First-principles data

ordered Cd0.5Zn0.5O (P-4m2, no. 115)
functional: DFT (PBEsol)
unit cell dimension a: 3.354 angstrom
c: 4.894 angstrom

zinc telluride (F-43m, no. 216), In_Zn defect, 1 in 16
functional: DFT (PBEsol)
unit cell dimension a: 6.107 angstrom
⟨d⟩ from the doped site to its 4 NNs: 2.884 angstrom
relative change in volume per atom: 2.515 %

CoNiSi4 (P4/mmm, no. 123), Fe_Ni defect, 1 in 4
functional: DFT (PBE)
unit cell dimension a: 3.801 angstrom
c: 5.380 angstrom
⟨d⟩ from the doped site to its 8 NNs: 2.309 angstrom
relative change in volume per atom: -0.280 %

antimony selenide iodide (Pnma, no. 62)
functional: PBE+D3(BJ)
unit cell dimension a: 8.619 angstrom
b: 4.110 angstrom
c: 10.41 angstrom
mass density: 5.903 g cm⁻³
mean nearest-neighbour (NN) spacing: 2.819 angstrom
avg. distance from Se to its 3 NNs: 2.751 angstrom
observed: a = 8.698, b = 4.127, c = 10.412 Å (structure determination, on the paper's own axes), density = 5.88 g/cm³ (298 K, X-ray)

HfO2 (Pbca)
functional: DFT (r2SCAN)
unit cell dimension a: 5.162 angstrom
b: 5.293 angstrom
c: 10.14 angstrom
observed: a = 5.06, b = 10.017, c = 5.228 Å (diffraction, on the paper's own axes)

Zn5In (R32, no. 155)
functional: DFT (PBE)
unit cell dimension a: 4.606 angstrom
c: 17.66 angstrom

Sr2SnRuO6 (I4/m, no. 87)
functional: DFT (PBEsol)
unit cell dimension a: 5.587 angstrom
c: 8.118 angstrom

zirconium triselenide (P21/m, no. 11)
functional: PBE+D3(BJ)
unit cell dimension a: 5.346 angstrom
b: 3.721 angstrom
c: 9.325 angstrom
mass density: 5.925 g cm⁻³
mean nearest-neighbour (NN) spacing: 2.559 angstrom
lattice angle β of the conventional cell: 97.41 °
observed: a = 5.411, b = 3.749, c = 9.44 Å (on the paper's own axes)

L10 AuAg
functional: DFT (PBE)
unit cell dimension a: 2.927 angstrom
c: 4.191 angstrom
mass density: 14.10 g cm⁻³
mean nearest-neighbour (NN) spacing: 2.927 angstrom
minimum distance between any two atoms: 2.927 angstrom

distrontium nitride (R-3m, no. 166)
functional: DFT (PBEsol)
unit cell dimension a: 3.798 angstrom
c: 20.70 angstrom
observed: a = 3.85 Å

yttrium hexaboride (Pm-3m, no. 221)
functional: DFT (PBEsol)
unit cell dimension a: 4.075 angstrom
observed: a = 4.07 Å (D2_1 (CaB6 type))

AgTaS3 (Pnma, no. 62)
functional: DFT (PBEsol)
unit cell dimension a: 10.04 angstrom
b: 3.501 angstrom
c: 12.26 angstrom
mass density: 5.935 g cm⁻³
mean nearest-neighbour (NN) spacing: 2.369 angstrom
minimum distance between any two atoms: 2.281 angstrom
observed: AgTaS3 (phase not stated): density = 6.82 g/cm³ (orthorhombic, layered)